First-principles data

HSEsol gives Sr$_{2}$Mn$_{4}$PbSi$_{3}$ [No. 38] (in the unit cell of Sr$_{2}$Mn$_{4}$Si$_{3}$Ge) a computed bandgap of 0.00 eV.

PET-OMAD-S (machine-learned potential) gives Al$_{7}$P$_{3}$As$_{3}$Sb [No. 44] (remark: without LO-TO splitting) a highest optical phonon frequency at Γ of 438 cm^-1.

r²SCAN+SOC predicts that Au5Ag4Sn [P3m1] has a D(E) averaged from about 0.2 eV below to about 0.2 eV above E$_{F}$ of 0.274 states/eV per atom.

DFT-HSE06 predicts that BaIrRhO$_{6}$ [No. 162] (remark: doubtful: a missing or small moment may come from starting with too little spin, or none) has a magnetization M of 0.01 μB/atom.

DD-r²SCANH predicts that Mg$_{2}$La$_{3}$YO$_{8}$ [No. 38] has a computed bandgap of 4.75 eV.

MACE-MPA-0 (machine-learned potential) predicts that C15 ZrCo$_{2}$ [No. 227] has a V/N of 13.9 Å^3/atom. When it is measured, the volume is 13.89 Å³/atom (diffraction).

DFT-HSE06 predicts that MgHgZn3Se5 [Imm2] has a computed lowest direct bandgap of 1.752 eV.

GFN1-xTB (tight binding) gives GeSi$_{8}$C [No. 160] (uniaxial [11$\bar{2}$0] strain of -3%) (remark: doubtful: this method may have relaxed the cell to another structure than the given one) a V/N of 20.3 Å^3/atom.

PET-OMat-S (machine-learned potential) gives PdNi2Ge4 [R-3m] (remark: without LO-TO splitting) a highest optical phonon frequency at Γ of 250 cm^-1.

DFT-HSE06 predicts that Ca$_{4}$FeNi$_{2}$C$_{5}$ [No. 12] (+1.5% isotropic strain within the (001) plane) (remark: not the ground state; doubtful) has an E(ε) − E(0) of 2.737 meV/atom and a mean in-plane normal stress in the tension-positive convention of 1.653 GPa.

DFT-r2SCAN predicts that Pd$_{5}$AuSn$_{4}$ [No. 71] has a D(E) averaged from about 0.2 eV below to about 0.2 eV above E$_{F}$ of 0.359 states/eV per atom.

SevenNet-l3i5 (machine-learned potential) predicts that PdFe4Co4Ni [P4mm] has a Voigt–Reuss–Hill shear modulus of 58.94 GPa, an aggregate Young's modulus Y (VRH) of 161.2 GPa, a C11 of 230.0 GPa, a C12 of 176.5 GPa, a C13 of 193.4 GPa and a C33 of 252.7 GPa.